Calculated properties

Compound, Symmetry, Case, Method, Remark, Result, expt.
WSSe, "P3̄m1, no. 164", "2D sheet, 1 layer", PBE+D3(BJ), -, hole effective mass (harmonic mean over directions) 0.472 m_0, -
Ni₂GeSi, "Pmc2₁, no. 26", "(010) face, 11.5 Å film", MACE-MPA-0 (machine-learned potential), -, surface energy 1.86 J m-2, -
Ga2AlInO6, R3, -, PBEsol, doubtful: it includes the strain energy of another functional's geometry, mixing energy relative to GaAlO₃ and GaInO₃ in the R3̄ structure 23.43 meV/atom, -
cubic BAs, F-43m, "(110) surface, 15.3 Å film", r2SCAN, -, EA 4.75 eV, -
ZrMoTe₈, "P422, no. 89", "neutral Te_Mo, 40-atom cell", PBE, -, DOS within ~0.4 eV of EF 0.322 states/eV per atom, -
zinc telluride, "F4̄3m, no. 216", "(110) face, 8.6 Å film", PBEsol, -, surface energy 0.34 J m-2, "surface energy 0.56 J/m² ((110) face, fracture energy, fracture experiments)"
InAlO3, R3c, "neutral Al vacancy, 40-atom cell", PBE, -, mean outward displacement of first-shell atoms from the defect site 0.196 angstrom; largest displacement magnitude among host-lattice atoms 0.296 angstrom, -
CsKPtCl₃Br₃, "R3m, no. 160", "(112̄0) face, 3.7 Å film", PBEsol, doubtful: it includes the strain energy of another functional's geometry, surface energy 0.14 J m-2, -
tetragonal barium titanate, -, -, SevenNet-0 (machine-learned potential), -, volume 13.6 Å³ per atom, volume 12.85 Å³/atom (diffraction)
tiemannite (mercury selenide), -, "(110) face, 4.4 Å film", PBE+D3(BJ), doubtful: it includes the strain energy of another functional's geometry, surface energy 0.26 J m-2, -
galena (lead sulfide), -, "(001) face, 15.0 Å film", PBE, -, avg. NN distance rNN 2.857 angstrom; separation of the film's two opposite outermost atomic planes 11.80 angstrom; minimum distance between any two atoms 2.813 angstrom, -
Sn2SSe, R-3m, "Cl substituting for Se, 14.3% Cl", PBEsol, -, computed energy of the lowest unoccupied state relative to the highest occupied state 0.000 eV, -
BiSbAsPO10, P1, -, PBEsol, doubtful, hole effective mass (harmonic mean over directions) 2.681 m_0, -
Cd₂HgS₂Se, "P3m1, no. 156", "Mn_Cd (next to 3 S and 1 Se), 1 in 8", r2SCAN, -, net spin magnetisation per cell 5.001 Bohr magnetons; largest atomic spin magnetic moment 4.393 Bohr magnetons, -
Ba₂HfZrO₆, "P4/mmm, no. 123", "neutral Va_Hf, 40-atom cell", PBEsol, -, mean outward displacement of first-shell atoms from the defect site 0.110 angstrom; largest displacement magnitude among host-lattice atoms 0.167 angstrom, -
V₂MoRu, "Fm3̄m, no. 225", "neutral Mo_Ru, 32-atom cell", r2SCAN, -, mean outward displacement of first-shell atoms from the defect site 0.005 angstrom; largest displacement magnitude among host-lattice atoms 0.017 angstrom, -
LuCu₄Al₈, "Immm, no. 71", "neutral Lu_Cu, 26-atom cell", PBE, -, DOS within ~0.4 eV of EF 0.379 states/eV per atom, -
rock-salt InN, Fm-3m, "(001) surface, 18.6 Å film", LDA, doubtful, DOS within ~0.2 eV of EF 0.069 states/eV per atom, -
SnSiO₄, -, "(100) thin film, about 9 Å thick (on the ordered crystal's own axes), with Se for the outermost O", r²SCAN+rVV10, -, EA 4.77 eV, -
GeHfSiN₄, "P2₁/m, no. 11", -, LAK, -, hole effective mass (harmonic mean over directions) 1.660 m_0, -
InF3, R-3c, -, LDA, doubtful: it relaxed to a cell whose proportions differ from the given one's by over 8%, computed bandgap 4.19 eV, band gap 8.2 eV
MgAg2Al, Fm-3m, "neutral Ag-on-Mg antisite, 32-atom cell", PBE, -, mean outward displacement of first-shell atoms from the defect site 0.025 angstrom; largest displacement magnitude among host-lattice atoms 0.025 angstrom, -
BST50, "Pm, no. 6", "neutral Sr_Ti, 30-atom cell, from the pure elements", PBEsol, -, energy of formation 7.54 eV, -
calcite-type gallium borate, "R3̄c, no. 167", "neutral Va_Ga, 40-atom cell", PBEsol, -, mean outward displacement of first-shell atoms from the defect site 0.127 angstrom; largest displacement magnitude among host-lattice atoms 0.144 angstrom, -
NbMo₂S₃Se₃, "Cm, no. 8", "2D sheet, 1 layer", PBE+D3(BJ), -, heat of formation -0.79 eV/atom, -
WC-type niobium nitride, -, "neutral Nᵢ, 36-atom cell, N-rich", PBEsol, -, energy of formation 4.26 eV, -
InCu₃O₂, "P2, no. 3", "(100) face, 4.6 Å film", PBE+U, doubtful: it includes the strain energy of another functional's geometry, surface energy 0.49 J m-2, -
SrCa₂Ga₃Ge₃H₃, "R3, no. 146", -, revPBE+D3(BJ), -, heat of formation -0.51 eV/atom, -
half-Heusler MgAuSn, -, -, LAK, -, DOS within ~0.4 eV of EF 0.342 states/eV per atom, -
AgCu3O2, Cmce, "(110) surface, 8.7 Å film", LDA, -, avg. NN distance rNN 1.882 angstrom; separation of the film's two opposite outermost atomic planes 7.378 angstrom; minimum distance between any two atoms 1.774 angstrom, -
eta-AuSn₄, "Ccce, no. 68", "(001) face, 13.1 Å film", r²SCAN+rVV10, -, WF 4.41 eV, -
InBi, F-43m, "(110) surface, 9.5 Å film", LDA, -, surface energy 0.40 J m-2, -